Benchmark for EuB6 (Pm-3m)

Density. Calculations give 5.02 g/cm³ with DFT (PBE), 5.03 g/cm³ with r2SCAN meta-GGA and 5.124 g/cm³ with DFT (PBEsol). Measurements give 4.91 g/cm³ (300 K, pycnometric) and 4.94 g/cm³ (300 K, pycnometric).

Debye temperature. Calculations give 633.4 K with PET-OMat-S (machine-learned potential), 728 K with r2SCAN meta-GGA and 695.6 K with DFT (PBEsol). In the lab it is 735 K.

C12. Calculations give 8.7 GPa with RPBE, 13.5 GPa with DFT-LDA, 12 GPa with DFT (PBEsol), 8.2 GPa with LAK, 15.9 GPa with rVV10, 9.4 GPa with r2SCAN meta-GGA, 10.6 GPa with BEEF-vdW, 13.7 GPa with optB86b-vdW, 9.2 GPa with PBE0, 8.5 GPa with revPBE+D3, 15.6 GPa with vdW-DF2, 9 GPa with HSE06 hybrid DFT, 10.2 GPa with AM05 and 11.4 GPa with DFT (PBE). Experiment gives 42 GPa (single crystal, 200 K, ultrasonic).

Bulk modulus. Calculations give 161 GPa with r2SCAN+D3, 146.7 GPa with PET-OMat-S (machine-learned potential), 155 GPa with PBE0, 157 GPa with optB86b-vdW, 156 GPa with vdW-DF-cx, 152 GPa with DFT (PBE), 152 GPa with PBEsol, Reuss's bound at 300 K, on the crystal relaxed again in that, 155 GPa with HSE06 hybrid DFT, 158 GPa with revPBE+D3, 155 GPa with optB88-vdW, 167 GPa with DFT-LDA, 159 GPa with DFT (PBEsol), 158 GPa with r2SCAN meta-GGA and 159 GPa with HSEsol. In the lab it is 141 GPa and 157 GPa (single crystal, 298 K, X-ray compression).

Plasma energy. Calculations give 1.69 eV with r2SCAN meta-GGA. Experiment gives 0.255 eV (single crystal, 20 K, optical reflectivity), 0.606 eV (single crystal, 6 K, optical reflectivity) and 0.409 eV (single crystal, 20 K, sum rule on the measured Drude optical conductivity).

C44. Calculations give 61.9 GPa with revPBE, 81.5 GPa with r2SCAN0, 69.3 GPa with vdW-DF2, 66.7 GPa with revPBE+D3, 61.67 GPa with DFT (PBEsol), 75 GPa with PBE0, 63.6 GPa with DFT (PBE), 74 GPa with r2SCAN+D4, 74.3 GPa with r2SCAN+D3, 65.6 GPa with BLYP, 63.8 GPa with optB86b-vdW, 74.3 GPa with HSE06 hybrid DFT, 65.5 GPa with DFT-LDA and 72.8 GPa with r2SCAN meta-GGA. In the lab it is 60 GPa (single crystal, 200 K, ultrasonic).